crystal	space group	system	method	remark	result	expt.
CGe2Si5	I-42m	shear strain of +2.25% between the [110] and [001] directions	HSE06 hybrid DFT	-	calculated band gap 0.69 eV	-
AsPdSb	Pmn21	-	r2SCAN meta-GGA	-	volume 21.3 Å³/atom	-
Mn2Ni3Y	P6/mmm	-	r2SCAN meta-GGA	without LO-TO splitting	highest zone-center phonon frequency 308 cm-1	-
CuGaTa4	I422	-	HSE06 hybrid DFT	doubtful: it includes the strain energy of another functional's geometry	formation energy -0.14 eV/atom	-
Na3SSe3Ta	R3m	-	r2SCAN meta-GGA	-	formation energy -1.18 eV/atom	-
As6BeGe3Zn2	C2	-	HSEsol	doubtful	calculated band gap 0.34 eV	-
AuSb	Cmcm	-	DFT (PBEsol)	-	phonon-limited resistivity at 300 K 14.7 μΩ cm	-
arsenopyrite-type IrN2	-	uniaxial strain ∥ [100]: -1.5%	PET-OMat-S (machine-learned potential)	-	lowest optical phonon at the zone centre (negative if imaginary) 175.3 cm⁻¹	-
trigonal BaSi2	-	under 0.5 GPa pressure	HSE03	-	density of states within about 0.2 eV of the Fermi level 0.222 states/eV per atom; mean Fermi velocity 6.198 10⁵ m/s	-
F6NiV	R-3	-	PBEsol+DMFT	not the ground state	calculated band gap 1.71 eV	-
AlAuTe2	I-42d	-	revM06	-	calculated band gap 2.71 eV	-
Fr4BiAsSb4	Fmm2	-	DFT (PBEsol)	without LO-TO splitting	highest zone-center phonon frequency 232 cm-1	-
Au3Sn	Pmmn	-	HSE06 hybrid DFT	-	bulk modulus 107 GPa	-
CeNiO3	R-3c	-	HISS	doubtful	volume 11.4 Å³/atom	-
NiPt2Zn	P4/mmm	-	vdW-DF-C09	-	density of states within about 0.2 eV of the Fermi level 1.039 states/eV per atom; mean Fermi velocity 3.321 10⁵ m/s; spin polarisation near the Fermi level -0.56 %; largest spin moment on one atom 0.246 μB	-
CdSiSr	P63/mmc	-	HSE06 hybrid DFT	without LO-TO splitting	highest zone-center phonon frequency 276 cm-1	-
CsKNb2O6	R3m	-	DFT (PBEsol)	doubtful: the cell is unstable against strain in DFT	elastic constant C11 187.7 GPa; elastic constant C12 64.82 GPa; elastic constant C13 33.42 GPa; elastic constant C33 192.2 GPa; elastic constant C44 19.42 GPa	-
Tl2PbGeBr6	R3	-	SevenNet-l3i5 (machine-learned potential)	-	elastic constant C44 3.63 GPa; Poisson's ratio (Hill average) 0.295; longitudinal speed of sound in a polycrystal 1.424 km/s; transverse speed of sound in a polycrystal 0.767 km/s; elastic Debye temperature 73.89 K	-
SrRu2O6	P-31m	+1.5% shear strain between [1-100] and [0001]	vdW-DF3-opt2	without LO-TO splitting	highest zone-center phonon frequency 648 cm-1	unstrained SrRu2O6 (layered hexagonal, Ru honeycomb, P-31m): highest zone-centre phonon 632.5 cm⁻¹ (powder, 300 K, polarized Raman)
AsIn4Sb3	Pmm2	+1% isotropic strain within the (001) plane	DFT (PBEsol)	-	volume 33.2 Å³/atom	-
Cu2CdSnSSe3	Cm	+1% uniaxial strain along [010]	r2SCAN meta-GGA	-	lattice constant a 8.176 Å; lattice constant b 8.265 Å; lattice constant c 6.933 Å; density 5.483 g/cm³; mean distance to the nearest neighbour 2.399 Å; shortest distance from Cu to its first shell of neighbours 2.279 Å	-
CaYPS	R3m	-	DFT (PBEsol)	-	mean electron effective mass 0.26 m_e	-
S3Te2Zn5	I-4m2	-	PET-MAD-S 1.6 (machine-learned potential)	-	volume 22.9 Å³/atom	-
Al3CuTi2	R-3m	-	EAM (force field)	doubtful: it relaxed to a cell whose proportions differ from the given one's by over 8%	shear modulus (Hill average) 24.82 GPa; Young's modulus (Hill average) 66.37 GPa; elastic constant C11 101.0 GPa; elastic constant C12 50.62 GPa; elastic constant C13 52.84 GPa; elastic constant C33 96.01 GPa	-
La3RhAl3Ge2	P-62m	-	DFT (PBEsol)	-	formation energy -0.80 eV/atom	-
Ge8PbSi3	P1	-	PET-OMat-S (machine-learned potential)	-	bulk modulus 58 GPa	-
HfLaNbO6	P-31c	-0.5% isotropic strain within the (0001) plane	r2SCAN meta-GGA	without LO-TO splitting	highest zone-center phonon frequency 723 cm-1	-
Sc3NbN4	Cmmm	-	r2SCAN meta-GGA	-	formation energy -1.99 eV/atom	-
B2PSb	R3m	+0.5% uniaxial strain along [0001]	CAM-B3LYP	-	calculated band gap 4.09 eV	-
CaF2	Pnnm	-	DFT (PBEsol)	without LO-TO splitting	highest zone-center phonon frequency 427 cm-1	CaF2 (fluorite, Fm-3m): highest zone-centre phonon 320 cm⁻¹ (Raman spectroscopy)
4H-SZn	-	uniaxial strain ∥ [0001]: +0.5%	HSE06 hybrid DFT	-	calculated smallest direct gap 3.283 eV; energy relative to the unstrained cell 0.330 meV/atom; uniaxial stress, positive in tension 0.909 GPa	unstrained SZn (4H, P63mc): band gap 3.85 eV
RhAuSn2	P-3m1	-	r2SCAN+rVV10	-	volume 20.4 Å³/atom	-